DFT results

La4Se3O4 (Amm2) / r2SCAN+D3(BJ)-ATM / atomic volume: 21.0 Å³ per atom [measured: volume = 21.19 Å³/atom (diffraction)]
Rh2Ni3 (Immm), -0.5% biaxial strain in the (100) plane / SevenNet-l3i5 (machine-learned potential) / atomic volume: 12.4 Å³ per atom
SnSiGe2 (P-4m2), (001)-plane biaxial strain: -1.5% / r2SCAN meta-GGA / atomic volume: 24.3 Å³ per atom
Ag-Cu compound Ag5Cu3 (P4/mmm), uniaxially strained by +0.75% along [110] / HSE06 hybrid DFT / atomic volume: 15.6 Å³ per atom